{"compound": "TaNbMo6", "space_group": "P4/mmm", "system": "+2% biaxial strain in the (100) plane", "method": "MS0", "cell volume per atom [Å³ per atom]": 16.3}
{"compound": "BiF6K2Rb", "space_group": "R3", "system": "biaxially strained by +2% in the (11-20) plane", "method": "LDA", "cell volume per atom [Å³ per atom]": 19.7}
{"compound": "LiMgO4V", "space_group": "Cmcm", "system": "at 10 GPa", "method": "vdW-DF2", "cell volume per atom [Å³ per atom]": 10.4, "experimental value": "LiMgO4V (Cmcm) at ambient pressure: volume 10.80 Å³/atom (293 K, diffraction)"}
{"compound": "strontium disulfide", "space_group": "I4/mcm", "method": "PBEsol", "cell volume per atom [Å³ per atom]": 23.1}
{"compound": "Ni3Ga", "space_group": "Pm-3m", "method": "PBEsol", "cell volume per atom [Å³ per atom]": 11.0}
{"compound": "C4Ta3Ti2V", "space_group": "C2", "method": "r2SCAN+SOC", "cell volume per atom [Å³ per atom]": 12.3}
{"compound": "N2OSr3Zn", "space_group": "P4/mmm", "method": "vdW-DF3-opt1", "cell volume per atom [Å³ per atom]": 18.0}
{"compound": "AlGaTe5", "space_group": "I-4", "method": "PBEsol", "cell volume per atom [Å³ per atom]": 30.3}
{"compound": "K2S4SnSr", "space_group": "I-42m", "method": "WC", "cell volume per atom [Å³ per atom]": 26.1}
{"compound": "LaSiZn", "space_group": "P-6m2", "method": "PBEsol", "cell volume per atom [Å³ per atom]": 21.8}
{"compound": "BiIn4Sb3", "space_group": "P-43m", "method": "r2SCAN-L", "cell volume per atom [Å³ per atom]": 36.5}
{"compound": "AgAl2IS3", "space_group": "Cm", "method": "PBEsol", "cell volume per atom [Å³ per atom]": 23.7}
{"compound": "AgInMnTe3", "space_group": "P1", "system": "biaxially strained by +3% in the (100) plane", "method": "r2SCAN", "cell volume per atom [Å³ per atom]": 33.9}
{"compound": "15R-ZnS", "space_group": "R3m", "method": "PET-MAD-S 1.6 (machine-learned potential)", "cell volume per atom [Å³ per atom]": 19.6, "experimental value": "volume 19.85 Å³/atom (15-layer polytype, diffraction)"}
{"compound": "LuMgZn", "space_group": "P-62m", "method": "HSE06", "cell volume per atom [Å³ per atom]": 22.0}
{"compound": "Mg2Pd3Si", "space_group": "R-3m", "method": "SevenNet-l3i5 (machine-learned potential)", "cell volume per atom [Å³ per atom]": 16.3}
{"compound": "MoN4Ti2Zr", "space_group": "P-6m2", "method": "OFR2", "cell volume per atom [Å³ per atom]": 10.4}
{"compound": "Ag2SbSn", "space_group": "Fm-3m", "method": "LDA", "cell volume per atom [Å³ per atom]": 21.0}
{"compound": "ordered Hf0.5Zr0.5S2", "space_group": "P2/m", "system": "uniaxial [010] strain of -1%", "method": "HSE06+D3", "cell volume per atom [Å³ per atom]": 23.0}
{"compound": "hafnium tungstate", "space_group": "C2/m", "method": "rVV10", "remark": "doubtful", "cell volume per atom [Å³ per atom]": 16.0}
{"compound": "CdMg2Te6Zn3", "space_group": "P3m1", "system": "biaxially strained by +0.8% in the (0001) plane", "method": "LDA", "cell volume per atom [Å³ per atom]": 30.6}
{"compound": "ZrGeO4", "space_group": "Cmmm", "system": "+0.8% biaxial strain in the (010) plane", "method": "PBEsol", "cell volume per atom [Å³ per atom]": 11.3, "experimental value": "unstrained ZrGeO4 (I41/a): volume 10.41 Å³/atom (diffraction)"}
{"compound": "BNbO4", "space_group": "F-43m", "system": "+2% biaxial strain in the (001) plane", "method": "r2SCAN", "cell volume per atom [Å³ per atom]": 18.5, "experimental value": "unstrained BNbO4 (I41/amd): volume 8.81 Å³/atom (diffraction)"}
{"compound": "HgMgP4Sn2", "space_group": "I-4", "method": "r2SCAN", "cell volume per atom [Å³ per atom]": 25.2}
{"compound": "CaInLa2S", "space_group": "P4/mmm", "method": "BLYP+U", "cell volume per atom [Å³ per atom]": 34.0}
{"compound": "Mn2CoGa", "space_group": "P4mm", "method": "PBEsol", "remark": "doubtful", "cell volume per atom [Å³ per atom]": 11.4}
{"compound": "ordered Sn0.5Si0.5O2", "space_group": "C222_1", "method": "HSE06", "cell volume per atom [Å³ per atom]": 17.5}
{"compound": "Cu4PdSr", "space_group": "P-6m2", "method": "PBEsol", "cell volume per atom [Å³ per atom]": 15.8}
{"compound": "Cu2CdSnTe4", "space_group": "I-42m", "system": "-1.6% uniaxial strain along [001]", "method": "r2SCAN+rVV10", "cell volume per atom [Å³ per atom]": 29.6}
{"compound": "As2In3N", "space_group": "P3m1", "system": "biaxially strained by -2% in the (10-10) plane", "method": "HSE06", "cell volume per atom [Å³ per atom]": 23.4}
{"compound": "Cu4InSc", "space_group": "F-43m", "method": "MS2", "cell volume per atom [Å³ per atom]": 14.1}
{"compound": "LaAu2Pt3", "space_group": "Cmmm", "method": "MACE-MPA-0 (machine-learned potential)", "cell volume per atom [Å³ per atom]": 20.0}